Q: What does HSE give for Pb3Si3N8 (space group R3)?
A: The calculated minimum vertical band gap is 1.464 eV.

Q: What does GGA-PBE give for lead zirconate titanate 50/50 (Pb2ZrTiO6) (space group Amm2)?
A: The softest optical mode frequency at q = 0 (negative if unstable) is 45.17 cm^-1, the orientationally averaged electronic relative permittivity ε_r,∞ is 6.143 and the n_avg (long-wavelength limit, mean over directions) is 2.478.
Experiment gives PbZr0.5Ti0.5O3 (alloy, P4mm) a refractive index of 2.54 (film, ellipsometry at 633 nm). Experiment gives PbZr0.5Ti0.5O3 (perovskite, P4mm) an electronic permittivity of 5.64 (film, spectroscopic ellipsometry).

Q: What does r²SCAN give for magnesium zinc oxide (MgZn2O3) (space group Cmc2_1)?
A: The calculated minimum vertical band gap is 1.894 eV.
Measurements on MgZn2O3 (alloy, P63mc) find a band gap of 3.99 eV (film, optical transmission).

Task: estimate the GW (G0W0@PBEsol) result for Ca2AsCl (space group P3m1).
Answer: calculated minimum vertical band gap 2.502 eV